Calculated properties

C2SiV in P3m1; PW91; density of states within about 0.4 eV of the Fermi energy 0.415 states/eV per atom; near-E_F spin polarization 19.68 %; largest local spin magnetic moment μ_spin 0.652 μB
B1 hafnium nitride; optB88-vdW; atomic volume 11.8 Å^3/atom; vs measured: volume 11.53 Å³/atom (diffraction)
wurtzite SiGe in P63mc; GFN1-xTB (tight binding); calculated band gap 0.46 eV; vs measured: Si0.5Ge0.5 (alloy, amorphous): optical gap 1.45 eV (film, hydrogenated a-Si,Ge:H, about 50 at.% Ge, glow discharge, Tauc plot)
ordered Ge0.5Si2Sn0.5C2 in Imm2, (001) plane strained biaxially by +3%, remaining dimensions unchanged; PBEsol (remark: doubtful: the k-mesh, or the interpolation on it, may be too coarse); density of states within about 0.2 eV of the Fermi energy 0.142 states/eV per atom
Al5Co4NbTi2 in Pm, under biaxial strain of -1.5% in the (100) plane; MACE-MPA-0 (machine-learned potential); atomic volume 13.5 Å^3/atom
Ba2AlTaO6 (barium aluminum tantalate) in P4/mmm; PET-OMat-S (machine-learned potential); minimum optical phonon frequency ω_min at the Γ point (imaginary modes negative) 97.84 cm⁻¹
gamma-CuTi-type AgZr, under biaxial strain of -1% in the (100) plane; EAM (force field); atomic volume 20.3 Å^3/atom; vs measured: unstrained AgZr (P4/nmm): volume 19.85 Å³/atom (diffraction)
H4FeO2Cl2 in C2/m; HSE06; net spin moment 0.44 Bohr magnetons per atom; vs measured: saturation moment per atom 0.4722 μB (in a saturating field, 4 K, static-field magnetization)
Fe3MnNi12 in P4/mmm, under biaxial strain of +1.6% in the (001) plane; r²SCAN; density of states within about 0.4 eV of the Fermi energy 0.536 states/eV per atom; near-E_F spin polarization -45.14 %; largest local spin magnetic moment μ_spin 3.552 μB
AlGaIn4N6 in P3m1, ε = +2% along [11-20], all other strain components zero; GFN1-xTB (tight binding); total energy per atom referenced to zero strain 2.428 meV/atom; σ (uniaxial, tension positive) 2.435 GPa
body-centered cubic silver; PBEsol; density of states within about 0.2 eV of the Fermi energy 0.279 states/eV per atom; Fermi velocity averaged over the Fermi surface 13.76 10⁵ m/s; relative energy E_rel (reference: R-3m structure) 30.54 meV/atom
Fe2LaO6Y in P4/mmm; PBEsol; density of states within about 0.2 eV of the Fermi energy 0.494 states/eV per atom; near-E_F spin polarization -63.66 %; largest local spin magnetic moment μ_spin 2.562 μB